Simulation summary

Crystal; Space group; Method; Remark; Result; experimental value
NpPd2Si2 (101); No. 139; RPBE; -; "RPBE adsorption energy of H -0.44 eV; ΔE_CO* (RPBE) -1.41 eV; energy of adsorption of H minus that of CO using the Hammer–Hansen–Nørskov revised PBE (RPBE) functional 0.97 eV"; -
PbFCl-type BaBrF; -; HSE06; -; computed band gap Eg 6.1 eV; optical gap = 7.6 eV (excitation spectrum threshold)
BaAlSi; No. 187; r2SCAN; -; magnetic moment 0.0 μB per atom; -
Ba2Th5Si12; No. 191; r2SCAN+rVV10; -; volume per atom 23 Å3/atom; -
MgPtAu; No. 65; r2SCAN; -; "calculated density 14.22 g/cc; E_hull (compound itself excluded from the hull) 36 meV atom⁻¹; cohesion energy 4.22 eV per atom; Fermi-level density of states 0.25 per eV per atom"; -
BaCrO4; I-42m; r2SCAN+rVV10; -; "calculated density 4.10 g/cc; E_hull (compound itself excluded from the hull) 61 meV atom⁻¹; cohesion energy 5.46 eV per atom"; BaCrO4 (hashemite, Pnma): density = 4.5 g/cm³
La2W2C3; No. 12; r2SCAN; -; formation energy per atom -0.2 eV per atom; -
threefold vacancy beside Ti and Sr in HfO2 at Δμ(O) = −4.5 eV; -; VASP (HSE06 single points, Freysoldt); Fermi level 2 eV below the conduction edge; defect formation energy 2.33 eV; -